Ca6NiAu7 intermetallic in R-3, No. 148 | DFT (PBE) | largest spin moment on one atom 0.000 μB
LiMnP2O7 in P21, No. 4 | PBE+U | largest spin moment on one atom 3.890 μB
Fe7Pt intermetallic in Im-3m, No. 229 | DFT (LDA) | largest spin moment on one atom 2.335 μB
Ba3TaTi2O9 in P4/mmm, -3% uniaxial strain along [100] | revPBE | largest spin moment on one atom 0.126 μB
KMnSbO4 in R-3 | PBE+U | largest spin moment on one atom 4.590 μB
Cs2Mn2Pb2O7 (cesium manganese lead oxide) in P-3m1, No. 164 | DFT (r2SCAN) | largest spin moment on one atom 2.860 μB
Li4MnCo3O8 (lithium manganese cobalt oxide) in R-3m, No. 166, -3% biaxial strain in the (0001) plane, other dimensions held | hybrid DFT (HSE06) | largest spin moment on one atom 1.889 μB
Y4CrCo2Ga16 intermetallic in P4/mmm, No. 123 | DFT (PBE) | largest spin moment on one atom 1.500 μB
Mg2FeClBr5 in P3m1, No. 156 | hybrid DFT (HSE06) | largest spin moment on one atom 3.678 μB
ZrNb2Co9 in I4/mmm | DFT (PBE) | largest spin moment on one atom 1.070 μB
NaVOH3 in P-1, No. 2, on the lattice of NaNbOH3 | hybrid DFT (HSE06) | largest spin moment on one atom 0.782 μB
Sr2ZrRuO6 in P4/mmm, started as P4/mmm | hybrid DFT (HSE06) | largest spin moment on one atom 1.256 μB
Tl4MnF7 (thallium manganese fluoride) in I-4m2, No. 119 | PBE+U | largest spin moment on one atom 3.870 μB
LuNiAl4 in Cmcm | DFT (PBE) | largest spin moment on one atom 0.000 μB
Rb2Li3FeO4 (rubidium lithium iron oxide) in Ibam, No. 72 | PBE+U | largest spin moment on one atom 4.120 μB
AgNiAlF6 in P321 | DFT (r2SCAN) | largest spin moment on one atom 1.790 μB
juangodoyite (Na2CuC2O6) | PBE+U+D3(BJ) | largest spin moment on one atom 0.651 μB
monoclinic NaNiO2 | DFT (r2SCAN) | largest spin moment on one atom 0.864 μB; vs lab value: ordered moment 1 μB (monoclinic Jahn-Teller distorted layered structure, powder, for Ni, neutron diffraction)
MnSb2F12, nanosheet, -0.75% uniaxial strain in its plane, at right angles to a shortest lattice vector | DFT (r2SCAN) | largest spin moment on one atom 4.255 μB | energy relative to the unstrained cell 0.091 meV/atom | uniaxial stress, positive in tension -0.225 N/m
Cr2IBr5, sheet | DFT (PBEsol) | largest spin moment on one atom 2.751 μB
Rb2NaFeF6 elpasolite | hybrid DFT (HSE06) | largest spin moment on one atom 4.344 μB
Li2Gd3Au7Sn2 intermetallic in Pnnm, No. 58 | PBE+U | largest spin moment on one atom 6.940 μB
Mn2FeVO6 in P-1 | PBE+U | largest spin moment on one atom 4.580 μB
La8Ni2Cr2O17 in C2 | DFT (r2SCAN) | largest spin moment on one atom 2.870 μB
SrCr4O7 (strontium chromium oxide) in C2/c, No. 15 | DFT (r2SCAN) | largest spin moment on one atom 2.940 μB
Ba2NiWO6 (barium nickel tungsten oxide) in Fm-3m, No. 225, +6.75% shear strain between [110] and [001] | MS2 | largest spin moment on one atom 1.707 μB | energy relative to the unstrained cell 16.67 meV/atom | shear stress 6.077 GPa; vs lab value: unstrained Ba2NiWO6 (perovskite, Fm-3m): ordered moment 2.3 μB (for Ni, neutron diffraction)
BaCoSO in Cmcm, No. 63, -2% biaxial strain in the (100) plane | PBEsol+U | largest spin moment on one atom 2.615 μB; vs lab value: unstrained BaCoSO (orthorhombic, BaZnSO type, Cmcm): ordered moment 2.75 μB (for Co, neutron powder diffraction)
Pr2O3 (praseodymium oxide) in P-3m1, No. 164, +1% uniaxial strain along [0001] | hybrid DFT (HSE06) | largest spin moment on one atom 1.892 μB
Ag2MnGeSe4 in I-42m, on the lattice of Ag2MnGeTe4 | DFT (PBEsol) | largest spin moment on one atom 4.220 μB
NaNi2BiO4 (sodium nickel bismuth oxide) in P4/nmm, No. 129 | DFT (r2SCAN) | largest spin moment on one atom 0.000 μB
Li2Cr3TeO8 in R-3m, +2.25% biaxial strain in the (10-10) plane | DFT (PBEsol) | largest spin moment on one atom 2.675 μB | energy relative to the unstrained cell 7.740 meV/atom | mean in-plane stress, positive in tension 5.246 GPa
MnTiO3 (manganese titanium oxide) in R3c, No. 161, at 8 GPa | BLYP | largest spin moment on one atom 4.201 μB; vs lab value: MnTiO3 (R3c) at ambient pressure: ordered moment 3.9 μB (for Mn, at 2 K, by neutron diffraction)